* In12Sn5Te12 (I-43m): r2SCAN+rVV10 calculated bandgap 0.89 eV
* Mg₂Zr₃N₅(013) slab (No. 71): DFT (PBEsol) surface energy 1.73 J/m^2
* Y₅Al₃Se₁₂ (No. 230): r2SCAN+rVV10 volume per atom 26.0 Å³/atom
* Ca₁₆La₇BeSb₈O₄₈ (No. 1): r2SCANh calculated bandgap 1.37 eV
* La₂Ru₃Os (No. 166): r2SCAN meta-GGA bulk modulus B_0 159 GPa
* RuRh₄Pd₂(0001) slab (No. 166): RPBE H adsorption energy (RPBE) -0.23 eV
* V₂S (No. 129): r2SCAN meta-GGA density ρ 5.03 g/cm3, energy above the convex hull of competing phases 156 meV atom⁻¹, cohesive energy per atom 4.82 eV per atom, DOS at the Fermi level 0.56 per eV per atom
* TiO(SO₄) (No. 62): r2SCAN meta-GGA net magnetization 0.00 μ_B/atom
* Zr₃Ta₃C (No. 227): DFT (PBEsol) ΔE_f -0.20 eV per atom
* PbPr₃Mn₄O₁₂ (No. 6): r2SCAN meta-GGA (remark: 4f moments left out) net magnetization 0.75 μ_B/atom
* RuNbO₄ (No. 109): r2SCAN meta-GGA modulus of rigidity 100 GPa, modulus of elasticity in tension 265 GPa
* TaW₁₇MoS₃₅ (No. 8): r2SCAN+rVV10 density ρ 7.73 g/cm3, energy above the convex hull of competing phases 76 meV atom⁻¹, cohesive energy per atom 5.74 eV per atom
* MgSiP₂ (No. 33): HSE06 with spin-orbit coupling where it matters, averaged at 300 K, over all directions average hole effective mass (HSE06) 0.59 mₑ
* MnSn₅O₁₂(120) slab (No. 47): r2SCAN+rVV10 surface energy 2.05 J/m^2
* stannite CuZn₂GaS₄: r2SCAN meta-GGA volume per atom 19.1 Å³/atom; vs experiment: volume = 19.03 Å³/atom (299 K, diffraction)
* Ca₄La₆IrPd₃₉Al₁₀(100) slab (No. 47): r2SCAN meta-GGA surface energy 1.30 J/m^2